Simulation summary

formula & space group & system & functional & result & experimental value \\
\hline
Pb$_{2}$BiNbO$_{6}$ & P4/mmm, tetragonal & - & WC & density of states within about 0.2 eV of the Fermi level 0.220 states/eV per atom & - \\
TiMo & Cmmm, orthorhombic & - & DFT (LDA) & density of states within about 0.2 eV of the Fermi level 1.043 states/eV per atom; mean Fermi velocity 5.010 10⁵ m/s; shear modulus (Hill average) 53.72 GPa; Young's modulus (Hill average) 148.2 GPa & - \\
CdZnSe$_{2}$ & P3m1, trigonal & - & vdW-DF-cx & calculated band gap 0.8 eV & CdZnSe2 (alloy, F-43m): band gap = 2.1 eV (experimental value quoted from Adachi's 2009 compilation) \\
NbTa$_{3}$Si$_{4}$ & Pmmm, orthorhombic & - & DFT-PBE & volume 16 Å³/atom & - \\
Ga$_{4}$AlP$_{5}$ & Cm, monoclinic & (001) plane strained biaxially by -1% & DFT-PBE & longest distance from Ga to its first shell of neighbours 2.382 Å; strain normal to the (001) plane 0.704 % & - \\
HfTaC$_{2}$ & P4/mmm, tetragonal & - & LAK & density of states within about 0.2 eV of the Fermi level 0.241 states/eV per atom; mean Fermi velocity 8.925 10⁵ m/s & - \\
HfTa2TiO8 & Cmmm & - & SevenNet-l3i5 (machine-learned potential) & shear modulus (Hill average) 80.10 GPa; Young's modulus (Hill average) 212.1 GPa & - \\
TiSi & Pm$\bar{3}$m, cubic & - & DFT-r2SCAN & density of states within about 0.2 eV of the Fermi level 1.437 states/eV per atom; mean Fermi velocity 2.596 10⁵ m/s; energy relative to the Pnma structure 578.5 meV/atom & - \\
ScAl3N4 & P3m1 & at 16 GPa & DFT-PBEsol & hole mass (harmonic mean over directions) 1.203 m_e & - \\
Fe$_{4}$Co$_{3}$Ni & I4/mmm, tetragonal & (100) plane strained biaxially by +2.4% & PET-OMat-S (machine-learned potential) & volume 12 Å³/atom & - \\
Mg$_{4}$HfSiO$_{8}$ & C2/m, monoclinic & - & HSE06@PBE & calculated band gap 5.0 eV & - \\
Re2FeCu & Pmm2 & -2.4% uniaxial strain along [001] & DFT-PBE & magnetic moment 0.3 μB/atom & - \\
Zr$_{2}$CSi & R$\bar{3}$m, rhombohedral & - & DFT-PBE & formation energy -0.8 eV/atom & - \\
CuTlF$_{4}$ & R$\bar{3}$m, rhombohedral & - & DFT-PBE & density of states within about 0.2 eV of the Fermi level 0.606 states/eV per atom; spin polarisation near the Fermi level -78.54 %; largest spin moment on one atom 0.365 μB & - \\
ZnCdNi4O8 & F-43m & - & DFT (LDA) & lattice constant a 8.215 Å; density 6.476 g/cm³; mean distance to the nearest neighbour 1.932 Å & - \\
GaAl$_{3}$N$_{4}$ & Pm, monoclinic & (010) plane strained biaxially by -1% & PBE+D4 & hole mass (harmonic mean over directions) 0.678 m_e & - \\